Calculated properties

r2SCAN+rVV10 run on Ga₃SbSe₂Br₂ (space group Imm2) finished: formation enthalpy = -0.64 eV per atom
r²SCAN run on cadmium thiocyanate (space group Pnnm) (remark: without LO-TO splitting) finished: maximum zone-center phonon frequency (no LO-TO splitting) = 2212 cm-1
r2SCAN+rVV10 run on Li₇Ba₂Au (space group I4/mmm) finished: V/N = 27.7 A^3/atom
r2SCAN+rVV10 run on double perovskite cesium sodium scandium chloride finished: maximum phonon frequency ω_max at the Gamma point (no NAC) = 304 cm-1, phonon frequency ω of the strongest Raman-active mode with 120 < ω < 400 cm⁻¹ = 147 cm-1, Raman efficiency of the most intense line between 120 and 400 cm⁻¹ = 115.0 10⁻⁹ per cm and steradian, differential Raman cross-section per unit volume summed over all non-LO lines between 120 and 400 cm⁻¹ = 171.5 10⁻⁹ per cm and steradian, peak area of the strongest Raman mode in the 120–400 cm⁻¹ region normalized to the area of the entire spectrum = 61 %; vs experiment: highest zone-centre phonon 294 cm⁻¹ (Raman spectroscopy)